DFT results

Calculations on the Pd7ZnSb2As2 (001) surface (I4/mmm) (14.9 Å thick layer) with DFT-HSE06 (remark: doubtful) yield a near-Fermi-level density of states (DOS, window half-width ≈ 0.2 eV) of 0.377 states/eV per atom.
Calculations on a neutral O interstitial in HfZrGa2 (C2) (32-atom cell) with DFT-HSE06 yield a near-Fermi-level density of states (DOS, window half-width ≈ 0.4 eV) of 0.361 states/eV per atom.
With DFT-r2SCAN, we obtain for a neutral N vacancy (V_N) (site 2 of 6) in In2AlN3 (Cm) (36-atom simulation cell) a mean outward NN displacement Δr around the defect of 0.044 angstrom and a maximum displacement of a host atom from its unrelaxed position of 0.295 angstrom.
With DFT-PBEsol, we obtain for a Sc atom occupying a Sr lattice site (Sc_Sr) in SrH2O2 (Pnma) (1 of 8 replaced) (remark: doubtful: the cell isn't fully relaxed) a net μ_spin per cell of 0.938 μ_B and a largest single-site spin moment (m_max) of 0.033 μ_B.
With DFT-PBEsol, we obtain for a Si atom occupying a Ge lattice site (Si_Ge) (5-fold site) in Ca2Ir4ZnGe3 (C222) (1 of 9 replaced) a ΔE_sub of -0.9 eV.
With DFT-PBEsol, we obtain for Ni6Ge2Si (P-62m) a near-Fermi-level density of states (DOS, window half-width ≈ 0.4 eV) of 0.448 states/eV per atom.
With DFT-PBEsol, we obtain for a neutral Mg vacancy (V_Mg) (next to 8 Mg and 4 Pt) in Mg5Pt2 (P-1) (28-atom simulation cell) a near-Fermi-level density of states (DOS, window half-width ≈ 0.4 eV) of 0.362 states/eV per atom.
With rev-vdW-DF2, we obtain for the (110) surface of PdAuIn2 (Fm-3m) (7.0 Å film) a near-Fermi-level density of states (DOS, window half-width ≈ 0.2 eV) of 0.331 states/eV per atom.
Calculations on PdAg3 (Pmmn) with DFT-r2SCAN yield a near-Fermi-level density of states (DOS, window half-width ≈ 0.4 eV) of 0.254 states/eV per atom.
Calculations on VNi5P (P4/mmm) with MACE-MPA-0 (machine-learned potential) yield a mean atomic volume of 12 Å3/atom.
Calculations on a Cl atom occupying a S lattice site (Cl_S) in Ag3GeS4 (I-42m) (1 of 16 replaced) with DFT-HSE06 yield a near-Fermi-level density of states (DOS, window half-width ≈ 0.4 eV) of 0.450 states/eV per atom.
Calculations on a Ga atom occupying a Zn lattice site (Ga_Zn) (site 1 of 2) in CdHg2Zn2Se5 (Cm) (1 of 6 replaced) with DFT-PBEsol yield a theoretical E_gap (HOMO-LUMO) of 0.000 eV.
With DFT-r2SCAN, we obtain for a Hg atom occupying a Ga lattice site (Hg_Ga) in RuIr6Ga (P4/mmm) (1 of 4 replaced) (remark: doubtful) a ΔE_sub of 2.5 eV.
With DD-RSH-CAM, we obtain for a neutral Zn vacancy (V_Zn) (site 1 of 2) in MgZnO2 (P-421m) (32-atom simulation cell) a theoretical E_gap (HOMO-LUMO) of 2.750 eV, a net μ_spin per cell of 2 μ_B and a largest single-site spin moment (m_max) of 0.488 μ_B.
With DFT (LDA), we obtain for a (100)-oriented film of CaZn2Al2 (roughly 8 Å in thickness, outermost Al sites occupied by Ga) a workfunction of 4.0 eV.
Calculations on the BaZrP2 (11-20) surface (R-3m) (3.9 Å thick layer) with DFT-r2SCAN yield an E_vac − E_VBM of 3.9 eV.
With DFT (LDA), we obtain for TiAl3 (Fmmm) a near-Fermi-level density of states (DOS, window half-width ≈ 0.4 eV) of 0.454 states/eV per atom.
With DFT-r2SCAN, we obtain for the BaPd4B (001) surface (Pnma) (17.9 Å thick layer) a near-Fermi-level density of states (DOS, window half-width ≈ 0.2 eV) of 0.270 states/eV per atom.
With DFT-HSE06, we obtain for BaScAuSe3 (P21/m) a cell length a of 8.297 angstrom, a unit-cell edge length b of 4.116 angstrom, a lattice constant c of 9.474 angstrom, a ρ_calc of 6.613 g/cc, an average nearest-neighbour interatomic distance of 2.755 angstrom and a lattice angle β of the conventional cell of 107.0 degrees.
Calculations on SrGeF6 (R-3m) with optB88-vdW yield a B_0 of 68 GPa.
With PET-OMat-S (machine-learned potential), we obtain for Pb substituting for In in LaAuZn2In (I-4m2) (1 in 5) a ΔE_sub of 0.3 eV.
With SOGGA, we obtain for a neutral Te interstitial in Hf4Se7Te (P3m1) (36-atom cell, from the pure elements) (remark: doubtful: it includes the strain energy of another functional's geometry) a defect formation enthalpy ΔH_f of 1.6 eV.
Calculations on Ba3Pd2Ge4 (C2/m) with DFT-PBEsol (remark: without LO-TO splitting) yield a top zone-centre optical mode of 231 cm-1.
With DFT-PBEsol, we obtain for a (100) film of MoAl (about 8 Å thick) a workfunction of 4.2 eV.
With rev-vdW-DF2, we obtain for the Cd3Zn2Te5 (100) surface (I-4m2) (8.9 Å thick layer) (remark: doubtful: it includes the strain energy of another functional's geometry) a surface energy of 0.3 J/m^2.
With HISS, we obtain for Zr substituting for Ti (site 1 of 3) in Ti4Ni2P3 (Amm2) (1 in 16) a near-Fermi-level density of states (DOS, window half-width ≈ 0.4 eV) of 0.337 states/eV per atom.
With DFT-r2SCAN, we obtain for YbCeSe3 (Cmcm) a mean atomic volume of 26 Å3/atom. Experiment gives YbCeSe3 (Cmcm) a volume of 25.98 Å³/atom (diffraction).
Calculations on a La atom occupying a Nb lattice site (La_Nb) in Nb3Au (Pm-3n) (doped with 8.33% lanthanum) with MGGAC yield a near-Fermi-level density of states (DOS, window half-width ≈ 0.4 eV) of 0.978 states/eV per atom.
Calculations on the (110) surface of CaMgLaAg (P4mm) (5.3 Å film) with DFT-HSE06 yield a theoretical E_gap of 0.0 eV.
With MACE-MPA-0 (machine-learned potential), we obtain for AlGaSi2O6 (P31m) a mean atomic volume of 12 Å3/atom.
With rMS-RPBEl, we obtain for the C54 TiSi2 (110) surface (Fddd) (6.2 Å thick layer) a workfunction of 4.8 eV. Experimentally, TiSi2 (Fddd) has a work function of 4.53 eV (photoemission in ultrahigh vacuum).
With PET-OMAD-S (machine-learned potential), we obtain for an Al atom occupying a Sn lattice site (Al_Sn) in Ti2Sn (P63/mmc) (1 of 12 replaced) a ΔE_sub of 0.3 eV.